[EAM (force field)] Pb4Pt [No. 125], at 4.5 GPa: mean atomic volume = 26.6 A^3/atom; vs experiment: Pb4Pt (P4/nbm) at ambient pressure: volume 26.55 Å³/atom (diffraction)